With r2SCANh, we obtain for orthorhombic SiSe$_2$ a ΔE$_f$ of -0.5 eV atom⁻¹. In experiments on SiSe2 (Ibam), the formation enthalpy is -180 kJ/mol, or -0.61 eV/atom (298 K, thermochemical tables).
With rVV10, we obtain for B2 LuPd a net magnetization of 0.0 μ_B/atom.
With rVV10, we obtain for kagome-staircase Ni$_3$V$_2$O$_8$ a lattice parameter a of 5.946 angstrom, a unit-cell edge length b of 11.505 angstrom and a c lattice constant of 8.273 angstrom. Experimentally, Ni3V2O8 (Cmce) has a = 5.928, b = 11.384, c = 8.241 Å (orthorhombic kagome staircase, 300 K, Cmca setting, powder XRD, on the paper's own axes).
With r2SCAN+D4, we obtain for cubic PbF$_2$ an atomic volume of 18 Å³/atom. Measurements on it find a volume of 18.02 Å³/atom (diffraction).
Calculations on perovskite NdScO$_3$ with GGA-PBE (remark: 4f levels left out) yield a calculated E$_{gap}$ of 4.3 eV. In the lab, NdScO3 (Pnma) shows an optical gap of 5.52 eV (extrapolated as a direct edge, at an unstated temperature, by spectroscopic ellipsometry, on a film).
With r2SCAN+rVV10, we obtain for phenacite-type Li$_2$MoO$_4$ a sound velocity, longitudinal of 4.80 km s⁻¹, a transverse sound speed c$_T$ of 2.37 km s⁻¹ and a Debye temperature θ$_D$ of 331 K.
With rev-vdW-DF2, we obtain for RhGe [Pnma] an atomic volume of 15 Å³/atom. When it is measured, the volume is 15.01 Å³/atom (diffraction).
With PBE+D3, we obtain for NaCl-type BaO a bulk modulus K of 73 GPa. As measured, BaO (Fm-3m) has a bulk modulus of 66.2 GPa (halite, isothermal).
With SCAN, we obtain for matlockite-type SrClF [P4/nmm] a lattice parameter a of 4.097 angstrom and a c lattice constant of 6.936 angstrom. As measured, it has a = 4.11 Å (E0_1 type).
With LAK, we obtain for Mg$_3$Cd [#194] a sound velocity, longitudinal of 4.69 km s⁻¹, a transverse sound speed c$_T$ of 2.68 km s⁻¹ and a Debye temperature θ$_D$ of 317 K. Experiment gives it a Debye temperature of 290 K.
Calculations on braunite (Mn$_7$SiO$_{12}$) with optB88-vdW yield a lattice parameter a of 9.488 angstrom and a c lattice constant of 18.667 angstrom. Measurements on it find a = 9.427, c = 18.695 Å (diffraction).
Calculations on rock salt TmAs with SCAN yield a ΔE$_f$ of -1.7 eV atom⁻¹. Experiment gives it a formation enthalpy of -72.8 kcal/mol (NaCl structure).
Calculations on Li(H$_2$SeO$_3$)(HSeO$_3$) [#7] (on the r2SCAN structure) with an optimally tuned hybrid with spin-orbit coupling yield a calculated E$_{gap}$ of 7.2 eV. In the lab, it shows an optical gap of 4.9 eV (single crystal, 293 K, optical absorption edge).
With r2SCAN with independent particles and HSE06's gap, where absorption reaches 1 per μm, we obtain for CuBa₂TeO₆ [C2/m, No. 12] (at the r²SCAN equilibrium geometry) (remark: by direct transitions alone, 0.07 eV above the indirect gap) a calculated optical bandgap (E$_g$^opt) of 3.54 eV.
Calculations on antifluorite Li$_2$Te with revPBE+D3 yield a lattice parameter a of 6.274 angstrom. Experimentally, it has a = 6.517 Å.
Calculations on alpha-KNO$_3$ [#62] with GGA-PBE yield a lattice parameter a of 6.659 angstrom, a unit-cell edge length b of 5.497 angstrom and a c lattice constant of 9.292 angstrom. As measured, it has a = 6.431, b = 5.414, c = 9.166 Å (298 K, diffraction, on the paper's own axes).
With r2SCAN+D3, we obtain for BaSO4 [Pnma] a lattice parameter a of 8.869 angstrom, a unit-cell edge length b of 5.420 angstrom and a c lattice constant of 7.141 angstrom. Experimentally, it has a = 8.88 Å (oP24, on the paper's own axes).
Calculations on anatase TiO2 [I41/amd] with r2SCAN+D3 (remark: the highest polar mode's) yield a zone-center transverse-optic mode frequency ω$_{TO}$ of 434 cm-1.
With HLE17, we obtain for yellow-phase CsSnI$_3$ [#62] (on the r2SCAN+rVV10 structure) a calculated E$_g$ (direct) of 2.81 eV.
Calculations on cubic SrCl$_2$ with r2SCAN+rVV10 yield a bulk modulus K of 40 GPa. When SrCl2 (Fm-3m) is measured, the bulk modulus is 36.2 GPa.
With BEEF-vdW, we obtain for NbF$_5$ [#12] a ΔE$_f$ of -3.2 eV atom⁻¹. Experiment gives it a formation enthalpy of -1813.8 kJ/mol (298 K).
Calculations on Li$_2$MoO$_3$(TeO$_3$) [#14] (on the r2SCAN structure) with r2SCAN0 yield a calculated E$_{gap}$ of 5.2 eV.
Calculations on NaCl with revPBE (remark: without LO-TO splitting) yield a highest optical phonon frequency at Γ of 131 cm-1. Measurements on NaCl (Fm-3m) find a highest zone-centre phonon of 164 cm⁻¹ (film, far-infrared transmission).
With revTPSS, we obtain for LaNiO2 [P4/mmm] a bulk modulus K of 159 GPa.